First-principles data

PBEsol run on Ni5Ag4 (I4/m) finished: net magnetic moment μ = 0.19 μ_B/atom
AM05 run on Sn2Al4FeSc2 (I4/mmm) finished: E_f = -0.47 eV per atom
mBEEF run on HgAsP (I212121) finished: computed electronic band gap = 0.00 eV
PBEsol run on Ni3Co (I4/mmm) finished: lowest zone-centre optic mode frequency (negative when imaginary) = 217.4 cm^-1
r2SCAN run on Mn3SO8 (P2) (remark: not the ground state) finished: D_calc = 4.879 g/cc, ⟨dNN⟩ = 1.749 Å, a = 4.401 Å, lattice constant b = 5.350 Å, c-axis length = 4.718 Å, lattice parameter β (conventional cell) = 95.54 degrees
r2SCAN run on Sc3La5Sb8 (R-3m), in the La5Y3Sb8 lattice finished: ⟨dNN⟩ = 3.162 Å, average of the 6 shortest interatomic distances from the Sc site = 3.105 Å
MACE-MPA-0 (machine-learned potential) run on Mn2SrN3 (Cmcm) finished: atomic volume = 13.6 A^3/atom
non-SCC DFTB+LJ (tight binding) run on 3R-MoS2 (R3m), applied [1-100]–[0001] shear of +4.5% finished: directional harmonic mean hole mass ⟨1/mh*⟩⁻¹ = 0.741 m_e [measured: unstrained MoS2 (2H, P63/mmc): hole mass = 0.8 m_e (in the basal plane, 20 K, ARPES)]
MACE-MPA-0 (machine-learned potential) run on InPtSr (Pnma) finished: atomic volume = 25.3 A^3/atom
vdW-DF-cx run on Pb4SeS3 (Cmmm) finished: computed lowest direct bandgap = 0.404 eV
r2SCAN run on PdTa (P4/nmm) finished: a = 3.288 Å, c-axis length = 6.064 Å, D_calc = 14.56 g/cc, ⟨dNN⟩ = 2.694 Å
rev-vdW-DF2 run on Sn3Br4I2 (P-3m1), -1% biaxial strain in the (0001) plane finished: CBM effective mass = 0.47 m_e
PBEsol run on SnGe5SeTe5 (Cm), ε_[001] = -3%, uniaxial (remark: doubtful: the gap is so narrow that the bands may be crossed or inverted) finished: computed lowest direct bandgap = 0.380 eV
r2SCAN run on Cd5OTe4 (I-4m2), under an applied pressure of 2 GPa finished: relative volume variation = -3.792 %
rVV10 run on C5H9I4Hg2NO2 (P1) finished: Hill-averaged shear modulus GH = 4.66 GPa, Young's modulus E in the Hill approximation = 12.36 GPa, Poisson's ratio (Voigt–Reuss–Hill average) = 0.325, polycrystalline P-wave velocity = 2.026 km s⁻¹, shear sound speed (polycrystalline) = 1.031 km s⁻¹
r2SCAN run on Ag9Cu (C2/m), at 4 GPa finished: atomic volume = 16.2 A^3/atom